Computed values

VOCl [Pmmn, no. 59], biaxial ε_∥ = -2.4%, (001) plane by vdW-DF2 -> net magnetization 0.67 μ_B/atom
ZnMnCd2Te4 [Cm, no. 8] by MACE-MPA-0 (machine-learned potential) (remark: without LO-TO splitting) -> top zone-centre optical mode 172 1/cm
bcc Nb by GFN1-xTB (tight binding) -> volume 19.1 Å3/atom [expt.: volume 18.56 Å³/atom (diffraction)]
ordered In0.25Al0.75P0.5As0.5 [Pm, no. 6], biaxial ε_∥ = +2.4%, (001) plane by PBE -> softest optical mode frequency at q = 0 (negative if unstable) 56.62 1/cm
Pb3Si5 [P3m1, no. 156] by PET-MAD-S 1.6 (machine-learned potential) -> c44 6.94 GPa
BiCuAgPd [P3m1, no. 156] by LDA (remark: doubtful) -> average electron speed at the Fermi level 7.357 10⁵ m/s
Al7Cu3Ir2Ru2 [P4mm, no. 99], biaxial ε_∥ = -2.4%, (100) plane by PBE (remark: doubtful) -> strain energy 13.43 meV/atom
Ta2AsP [Imm2], -3% biaxial strain in the (001) plane by r²SCAN -> density of electronic states g(E) within roughly 0.2 eV on either side of the Fermi level 0.116 states/eV per atom, strain energy 36.73 meV/atom, average in-plane stress (tensile positive) -12.07 GPa
ordered LiCl0.8Br0.2 [I4/mmm, no. 139] by PBEsol -> E_f -1.84 eV per atom
TaMnBa4O8 [Cmmm, no. 65] by PBE+U -> net magnetization 0.00 μ_B/atom
ordered CdS0.5Se0.5 [R-3m, no. 166] by PBEsol -> crystal density 6.679 g/cc, average nearest-neighbor distance 2.736 Å, unit-cell edge length a 3.891 Å, c-axis lattice parameter 19.10 Å, average nearest-neighbor distance at the 6-coordinate Cd site 2.754 Å
CrCuO2 [R-3m, no. 166] by PBE0 (remark: not the ground state) -> net magnetization 0.75 μ_B/atom